First-principles data

Calculations on tetragonal Al2CoCu in P4/mmm (using the TiCoAl2 cell parameters) with WC (remark: doubtful) yield a largest spin moment on one atom of 0.000 μB. With HSE, we obtain for a 2D slab of WCrPb2Te6 a largest spin moment on one atom of 3.187 μB. Calculations on Sr2NiWO6 in I4/m with r²SCAN yield a largest spin moment on one atom of 1.687 μB. Experimentally, it has an ordered moment of 1.9 μB (for Ni, give or take 0.2, at 1.5 K, by neutron diffraction, on a powder). With HSE, we obtain for rhombohedral HfCoO3 in R-3 a largest spin moment on one atom of 2.633 μB. With HSE03, we obtain for CuInSn2O6 in Pmm2 (-1.2% uniaxial strain along [001]) a largest spin moment on one atom of 0.071 μB. Calculations on NiMn2SnO6 in R3 (-1.5% biaxial strain in the (0001) plane) with HSE03 yield a largest spin moment on one atom of 4.226 μB. Calculations on monoclinic V2FePb2O8 in P21/m with r²SCAN yield a largest spin moment on one atom of 3.600 μB. Calculations on Sr3Ni2Sn4O14 in C2 with r²SCAN yield a largest spin moment on one atom of 1.950 μB. With r²SCAN, we obtain for orthorhombic FeScBa2O5 in Imma a largest spin moment on one atom of 3.820 μB. Calculations on Eu3BiSb5 in P21/m with PBE+U yield a largest spin moment on one atom of 6.730 μB. With TPSS, we obtain for tetragonal RuTiBa2O6 in P4/mmm (-0.5% isotropic strain within the (001) plane) (remark: doubtful) a largest spin moment on one atom of 0.710 μB. With HSE, we obtain for cubic perovskite VSrO3 (remark: doubtful) a largest spin moment on one atom of 1.065 μB. Calculations on LaTiAl2O6 in Imm2 (on the lattice of LaYAl2O6) with r²SCAN yield a largest spin moment on one atom of 0.914 μB. Calculations on MnZnSe2 in P3m1 with GGA-PBEsol yield a largest spin moment on one atom of 4.181 μB. With GGA-PBEsol, we obtain for yavapaiite-type MoBaP2O8 (uniaxial [001] strain of +2%, laterally clamped) a largest spin moment on one atom of 1.669 μB, an energy relative to the unstrained cell of 1.476 meV/atom and a uniaxial stress, positive in tension of 2.103 GPa. In experiments on MoBaP2O8 (C2/m), the ordered moment is 1.42 μB (for Mo, with a calculated covalent form factor, at 1.5 K, by neutron diffraction, on a powder). With r²SCAN, we obtain for orthorhombic Ta2Mn2SrO9 in Cmc21 a largest spin moment on one atom of 3.800 μB. Calculations on trigonal InMnNaF6 in P321 with r²SCAN yield a largest spin moment on one atom of 4.640 μB. Calculations on tetragonal CoCs3Br5 in I4/mcm (+2% isotropic strain within the (001) plane) with DFT-LDA yield a largest spin moment on one atom of 2.393 μB, an energy relative to the unstrained cell of 1.740 meV/atom and a mean in-plane stress, positive in tension of 0.397 GPa. Calculations on orthorhombic MnSiN2 in Pna21 with DFT-LDA yield a largest spin moment on one atom of 4.098 μB. Calculations on monoclinic MnPb2B2O6 in P21/c with PBE+U yield a largest spin moment on one atom of 4.610 μB. With HSE, we obtain for tetragonal MnCdTe2 in P4/mmm (remark: not the ground state) a largest spin moment on one atom of 4.559 μB. Calculations on cubic Mn3P4O6F6 in I-43m with PBE+U yield a largest spin moment on one atom of 4.660 μB. With PBE+U, we obtain for Rb2Li3NiO4 in Ibam a largest spin moment on one atom of 2.000 μB. With GGA-PBE, we obtain for daubréelite (Cr2FeS4) (under 5 GPa) a largest spin moment on one atom of 2.788 μB. Experimentally, Cr2FeS4 (Fd-3m) has an ordered moment of 4.2 μB (for Fe, at 4.2 K, by neutron diffraction, on a powder). Calculations on rhombohedral FeLiPO4 in R-3 (+4.5% biaxial strain parallel to (0001), zero out-of-plane strain) with LDA+U (remark: not the ground state) yield a largest spin moment on one atom of 3.731 μB. Experiment gives unstrained FeLiPO4 (olivine, orthorhombic, Pnma) an ordered moment of 4.09 μB (for Fe, quoted from earlier work). Calculations on orthorhombic CoCuF5 in Pnma with PBE+U yield a largest spin moment on one atom of 3.170 μB. Calculations on monoclinic Nb2NiPb2O8 in P21/m with r²SCAN yield a largest spin moment on one atom of 1.650 μB. Calculations on monoclinic MoFe2Sr3O9 in C2/m with r²SCAN yield a largest spin moment on one atom of 4.060 μB. With GGA-PBE, we obtain for rhombohedral CrAgS2 in R3m (+2% [0001] uniaxial strain) a largest spin moment on one atom of 2.714 μB, an energy relative to the unstrained cell of 2.485 meV/atom and a uniaxial stress, positive in tension of 2.261 GPa. In experiments on unstrained CrAgS2 (R3m), the ordered moment is 2.66 μB (for Cr, 1.5 K, neutron powder diffraction). Calculations on perovskite MnRbF3 (-4.5% biaxial strain parallel to (001), zero out-of-plane strain) with GGA-PBEsol yield a largest spin moment on one atom of 4.330 μB and a mean in-plane stress, positive in tension of -10.09 GPa. Calculations on a 2D slab of NiClI (both in-plane lattice constants changed by +1%) with r²SCAN yield a largest spin moment on one atom of 1.447 μB. Calculations on monoclinic Mn4TlSbO9 in C2/m with r²SCAN yield a largest spin moment on one atom of 3.850 μB.